Calculated properties

compound, symmetry, system, measured, functional, remark, result
Ti3TlC, Pm-3m, -, -, MACE-MPA-0 (machine-learned potential), -, enthalpy of formation -0.5 eV atom⁻¹
MgB2HfO6, "R-3, #148", -, -, MACE-MPA-0 (machine-learned potential), -, bulk modulus 133 GPa
Cd4S2SeTe, Pm, -, -, HSE06@PBE, -, calculated smallest direct gap 1.065 eV
rock-salt InN, Fm-3m, -, bulk modulus 170 GPa, WC, -, bulk modulus 170 GPa
α-BeCl2, Ibam, -, -, HSE06@PBE, -, calculated smallest direct gap 8.132 eV
karrooite (MgTi2O5), Cmcm, +2.25% shear strain between [010] and [001], -, DFT (PBEsol), -, strain energy per atom 1.420 meV per atom; shear component of the stress tensor 1.782 GPa
Mn2SSe, R-3m, +3% biaxial strain in the (0001) plane, -, DFT (PBEsol), -, net spin moment 0.0 μB/atom
ZrNbTi2O8, C222, +2.4% biaxial strain in the (010) plane, -, DFT (PBE), -, strain energy per atom 10.88 meV per atom; average in-plane stress (σxx + σyy)/2 (tensile > 0) 5.970 GPa
MgPbO2, "P4mm, #99", -, -, r²SCAN+rVV10, -, Hill-averaged shear modulus GH 16.70 GPa; Hill Young's modulus EH 43.09 GPa; elastic stiffness constant C11 125.9 GPa; elastic stiffness constant C12 94.27 GPa; elastic stiffness constant C13 15.45 GPa
Ta2AsP, "Imm2, #44", -, -, optB88-vdW, -, average DOS within approximately ±0.2 eV of the Fermi level 0.135 states/eV per atom
GaAlN2, P3m1, +2% biaxial strain in the (0001) plane, -, DFT-LDA, -, calculated smallest direct gap 2.150 eV
BeCuO2, "I-42d, #122", -, -, MACE-MPA-0 (machine-learned potential), -, enthalpy of formation -1.7 eV atom⁻¹
BaPbZr2O6, "Pmm2, #25", -1% (001) biaxial strain, -, DFT (PBEsol), -, distance from barium to the furthest atom in its first coordination sphere 3.164 Å; strain component in the direction normal to (001) 0.893 %
Y2ScAlN4, "I4/mmm, #139", -, -, WC, -, direction-averaged hole mass mh (harmonic mean) 0.353 m₀
HfZrS4, "P-3m1, #164", -, -, PBE+D3(BJ), -, enthalpy of formation -1.7 eV atom⁻¹
VFe2Co, P4/mmm, -0.75% uniaxial strain along [100], -, DFT-LDA, doubtful, net spin moment 1.1 μB/atom
VO2(B), -, +1.6% (001) biaxial strain, unstrained VO2 (C2/m): volume 11.42 Å³/atom (diffraction), PET-OMat-S (machine-learned potential), -, atomic volume 12 Å3/atom
LiInSe2, "Pna2_1, #33", -3% (010) biaxial strain, -, WC, -, atomic volume 26 Å3/atom
V2GeSi3, "C2, #5", -, -, DFT (r2SCAN), -, enthalpy of formation -0.3 eV atom⁻¹
Pb2Pd3Ga, "R-3m, #166", -, -, PET-MAD-S 1.6 (machine-learned potential), -, Hill-averaged shear modulus GH 20.88 GPa; Hill Young's modulus EH 58.58 GPa; elastic stiffness constant C11 135.2 GPa; elastic stiffness constant C12 74.99 GPa; elastic stiffness constant C13 78.02 GPa; elastic stiffness constant C33 181.2 GPa
Fe9NiPtPd, "Pm, #6", -, -, PET-OMat-S (machine-learned potential), -, enthalpy of formation 0.0 eV atom⁻¹
C15 CaPd2, Fd-3m, -, -, DFT (r2SCAN), -, enthalpy of formation -0.7 eV atom⁻¹
GeSi7, Amm2, -, -, DFT (PBEsol), -, wavenumber of the lowest-lying optical phonon at the Brillouin zone centre (negative if imaginary) 82.62 cm^-1
TaNb4CN4, "Amm2, #38", -, -, PET-OMAD-S (machine-learned potential), -, wavenumber of the lowest-lying optical phonon at the Brillouin zone centre (negative if imaginary) 98.01 cm^-1